Computed values

* C1 Ge2 Si2 Ta1 (#156), under biaxial strain of -3% in the (0001) plane: MACE-MPA-0 (machine-learned potential) strain energy 9.556 meV per atom, average in-plane stress (tensile positive) -2.785 GPa
* wolframite-type FeWO4, ↑↓↑↓ spin stacking of (001) planes: GGA-PBE V/N 11.2 Å³ per atom [experiment: FeWO4 (P2/c): volume = 11.13 Å³/atom (diffraction)]
* WCrSi4 (Cmmm), -1.6% biaxial strain in the (001) plane: DFT-LDA average DOS within approximately ±0.2 eV of the Fermi level 0.108 states/eV per atom, average in-plane stress (tensile positive) -10.04 GPa
* Fe1 Ga2 Te4 (#111): GGA-PBE V/N 31.1 Å³ per atom